HSE06+D3(BJ) predicts that C6H8F4Hg2N2 [#2] has a calculated E_g^dir of 4.000 eV, a modulus of rigidity (Hill average) of 7.89 GPa, an E_Hill of 21.55 GPa and a ν_H of 0.366. rVV10 predicts that HfTi3O8 [P422] has an average volume per atom of 10.2 Å³/atom. SOGGA gives Mg2ZrNi4Ge [#123] an average volume per atom of 13.6 Å³/atom. N12-SX predicts that K2NiCoH6 [#164] has a magnetic moment of 0.10 μ_B/atom. GW (G₀W₀@r²SCAN) gives GaBP2 [P3m1] a calculated E_g^dir of 1.371 eV. HSE06 gives Na2BaMnP2O8 [#164] a magnetic moment of 0.36 μ_B/atom. HSEsol predicts that TiVIr6 [#187] (at 10 GPa) has a calculated E_g of 0.00 eV. r²SCAN predicts that TaRh [#65] has a mean carrier speed at the Fermi energy of 4.531 10⁵ m/s. r²SCAN+D3(BJ) predicts that C4H8Cl2N8Zn [#14] (at 6 GPa) has a longest Cl bond length in the first coordination shell of 2.525 angstrom and a relative volume variation of -18.81 %. r²SCAN gives Pt4GeS4Se [#160] an average volume per atom of 16.7 Å³/atom. PBEsol predicts that Mo2RhCu5 [#38] has an average volume per atom of 12.7 Å³/atom. MACE-MPA-0+D3(BJ) (machine-learned potential) predicts that Mg4MnCd3S4Te4 [Cm] (+4.5% uniaxial strain along [010], other dimensions held) has an energy relative to the unstrained structure of 11.28 meV/atom and a stress along the uniaxial loading direction (positive for tension) of 2.765 GPa. SOGGA gives PdNi3S4 [P-43m] a mean density of states in a window of roughly ±0.2 eV centred on E_F of 0.887 states/eV per atom. LDA predicts that NiAg2CuIn2 [P3m1] (-4.5% biaxial strain in the (0001) plane) has a mean density of states in a window of roughly ±0.2 eV centred on E_F of 0.315 states/eV per atom. PBEsol predicts that Mn3Ni2IrSi6 [#12] has a formation enthalpy of -0.48 eV atom⁻¹. r²SCAN predicts that LuZn2Ga [#63] has a calculated E_g of 0.00 eV. PBEsol gives Pb8S3O2SeTe2 [#25] (remark: doubtful) a 589 nm extinction coefficient of 2.114. r²SCAN predicts that TaAgCu [#129] (-1.5% uniaxial strain along [100], other dimensions held) has an average distance from each atom to its closest neighbor of 2.729 angstrom, a minimum distance from Ta to its nearest neighbors of 2.743 angstrom and a longest Ta bond length in the first coordination shell of 3.010 angstrom. GAM predicts that Hf2Mn3Fe [R-3m] (remark: doubtful: it includes the strain energy of another functional's geometry) has a formation enthalpy of 0.04 eV atom⁻¹. rVV10 predicts that C10H6O6 [#15] (at 1.5 GPa) has a calculated E_g^dir of 2.177 eV. rSCAN predicts that TaW2B4 [#71] has a mean density of states in a window of roughly ±0.2 eV centred on E_F of 0.295 states/eV per atom. HISS predicts that Co3Al3Si [#166] has an average volume per atom of 12.1 Å³/atom. rSCAN gives Ca2Ag5Al2 [P4/mmm] (remark: doubtful: it includes the strain energy of another functional's geometry) a formation enthalpy of -0.21 eV atom⁻¹. SCAN+rVV10 gives Mg4NiPtS8 [#12] (remark: doubtful: the average over energy may be far from the value at the Fermi level itself, and can even change the other way) a mean density of states in a window of roughly ±0.4 eV centred on E_F of 0.317 states/eV per atom. PET-OMat-S (machine-learned potential) predicts that CrRh2Pb [#139] (+2% biaxial strain in the (001) plane) has an energy relative to the unstrained structure of 4.486 meV/atom and an avg. in-plane stress (+ = tension) of 2.088 GPa. AM05 predicts that NiAs-type IrSn [#194] (+1.5% biaxial strain in the (11-20) plane, other dimensions held) has a mean density of states in a window of roughly ±0.2 eV centred on E_F of 0.408 states/eV per atom and a mean carrier speed at the Fermi energy of 7.501 10⁵ m/s. rVV10 predicts that C28H18N6 [P-1] (at 1.5 GPa) has an average volume per atom of 9.0 Å³/atom. When C28H18N6 (P-1) at ambient pressure is measured, the volume is 10.11 Å³/atom (273 K, diffraction). PBEsol predicts that FeCoSi [#156] (+2% biaxial strain in the (11-20) plane) has a mean density of states in a window of roughly ±0.2 eV centred on E_F of 0.651 states/eV per atom, a near-E_F spin polarization of -16.05 %, a largest atomic spin magnetic moment of 2.638 μB and an avg. in-plane stress (+ = tension) of 7.550 GPa. LDA predicts that MgIn2Se4 [#111] (remark: doubtful: it includes the strain energy of another functional's geometry) has an E − E(R-3m) of 17.18 meV/atom. PBEsol gives Ni6Cu2Zn [Fmmm] a mean density of states in a window of roughly ±0.2 eV centred on E_F of 1.319 states/eV per atom, a near-E_F spin polarization of -56.08 %, a modulus of rigidity (Hill average) of 83.24 GPa, an E_Hill of 219.4 GPa, a largest atomic spin magnetic moment of 0.357 μB and a ν_H of 0.318. r²SCAN gives Fe2Sn [#164] (spins ferromagnetic) a mean density of states in a window of roughly ±0.4 eV centred on E_F of 0.711 states/eV per atom, a near-E_F spin polarization of -55.10 % and a largest atomic spin magnetic moment of 2.869 μB. r²SCAN predicts that TlYbBr3 [#221] (on the lattice of CsYbBr3) has a ν_H of 0.279, a longitudinal sound velocity v_l (polycrystalline) of 2.578 km/s, a speed of sound (shear waves, polycrystal) of 1.426 km/s and a Debye temperature from elastic constants of 143.3 K.